Simulation summary

epsilon-titanium hydride [#139]
functional: DFT-PBEsol
volume per atom: 7 Å3/atom
experimental value: volume 7.25 Å³/atom (diffraction)

Zn4SeTe3 [R3m]
functional: Stillinger-Weber (force field)
volume per atom: 27 Å3/atom

Pb2GaVO6 [#123], at a pressure of 4 GPa
functional: DFT-PBE
volume per atom: 12 Å3/atom

SnGe2SiO8 [#5], ε_biax = -3% in the (100) plane
functional: rigid-ion Morse (force field)
volume per atom: 19 Å3/atom

La2MnHfO6 [P4/mmm]
functional: DFT-PBEsol
volume per atom: 13 Å3/atom

ordered Cd0.5Hg0.5S [#115]
functional: r2SCAN+D4
volume per atom: 26 Å3/atom

germanium antimonide [#194]
functional: DFT-PBE
volume per atom: 25 Å3/atom

HfZrTi2Nb2N6 [#156], ε_biax = +1.2% in the (0001) plane
functional: MACE-MPA-0 (machine-learned potential)
volume per atom: 11 Å3/atom

Be2LuN2Cl [#187]
functional: MS2
volume per atom: 11 Å3/atom

Zr2TiVSi4 [#25]
functional: DFT (r2SCAN)
volume per atom: 16 Å3/atom

Cd3SSe2 [Cm], -1% uniaxial strain along [001]
functional: Stillinger-Weber (force field)
volume per atom: 27 Å3/atom

InGa3TeSe3 [#156]
functional: PET-OMAD-S+D3(BJ) (machine-learned potential)
volume per atom: 25 Å3/atom